Computed values

| crystal | symmetry | case | experiment | theory | remark | result |
|---|---|---|---|---|---|---|
| GaSe | C2/m | - | GaSe (P63/mmc): volume 24.13 Å³/atom (diffraction) | r2SCAN+rVV10 | - | cell volume per atom 24.7 Å³/atom |
| Ag₂BiCuAl₄O₁₂ | P-1 | - | - | r2SCAN | - | mass per unit volume 6.70 g cm⁻³; decomposition energy (negative if stable) 129 meV atom⁻¹; cohesive energy (E_coh) 4.84 eV atom⁻¹ |
| SrNdSbS4 | Pnma | - | - | the study of doping limits (r2SCAN+rVV10, against HSE06's band edges) | - | p-type doping limit relative to the valence band maximum 0.68 eV; n-type dopability limit below the conduction-band minimum (CBM) 0.88 eV; lower of the n-type and p-type doping limits 0.68 eV |
| MnAuTe₄ | P2₁/c | - | - | r2SCAN | - | modulus of elasticity in shear 14 GPa; Young modulus 39 GPa |
| Cu3Se2 | Imma | (011) surface | - | r2SCAN | perhaps lowered by a distortion | specific surface energy 0.40 J/m² |
| IrAsSe | Pca2₁ | - | - | r2SCAN+rVV10 | - | cell volume per atom 17.6 Å³/atom |
| Ca12Mg6Sb4As2S9 | C2/m | - | - | r2SCAN+rVV10 | - | modulus of elasticity in shear 36 GPa; Young modulus 88 GPa |
| KNiVO4 | R-3 | - | - | r2SCAN+U | - | cell volume per atom 14.9 Å³/atom |
| LaBiAl2O6 | Cmc21 | (310) surface | - | r2SCAN | - | specific surface energy 1.31 J/m² |
| CdTe₂ | Pa-3 | - | - | r2SCANh | - | calculated smallest valence-to-conduction band separation at the same k-point 1.45 eV; mass per unit volume 6.51 g cm⁻³; decomposition energy (negative if stable) 65 meV atom⁻¹ |
| Pb₅Ta₄O₁₅ | P-3c1 | - | - | r2SCAN | - | heat of formation -2.38 eV atom⁻¹ |
| LiZn₂AlO₄ | Pmn2₁ | - | - | r2SCAN+U, scaled to measurement | - | Mn²⁺ emission energy (r2SCAN+U) 2.40 eV |
| Hf3TaMo4C8 | P63/mmc | - | - | r2SCAN | - | cell volume per atom 11.1 Å³/atom |
| Cs₃ZnCl₅ | I4/mcm | (112) facet | - | r2SCAN | - | specific surface energy 0.19 J/m² |
| Cu₂BeSiTe₄ | Pmn2₁ | (010) facet | - | r2SCAN+rVV10 | - | valence band maximum below the vacuum level 4.47 eV |
| LuPt2In | P63/mmc | - | - | r2SCAN | - | modulus of elasticity in shear 43 GPa; Young modulus 116 GPa |